1. Ge3I4Br2 (#43): r2SCAN+rVV10 formation energy per atom -0.34 eV per atom
2. molybdenum ditelluride (#190): vdW-DF-cx formation energy per atom -0.24 eV per atom [lab value: MoTe2 (P21/m): formation enthalpy = -84 kJ/mol (powder, 298.15 K, quoted from O'Hare and Hope)]
3. W15Ga (#221): DFT-r2SCAN formation energy per atom 0.06 eV per atom
4. HgCdSeS (I212121): r2SCAN+rVV10 formation energy per atom -0.48 eV per atom
5. LaScN2 (#194): DFT-r2SCAN formation energy per atom -1.71 eV per atom
6. PrNiGe3 (#107): DFT (LDA) formation energy per atom -0.64 eV per atom
7. KLiO (#64): DFT-HSE06 formation energy per atom -1.43 eV per atom
8. wolframite-type MgMoO4 (P2/c): r2SCAN+U formation energy per atom -2.40 eV per atom [lab value: MgMoO4 (C2/m): formation enthalpy = -329.9 kcal/mol (298 K)]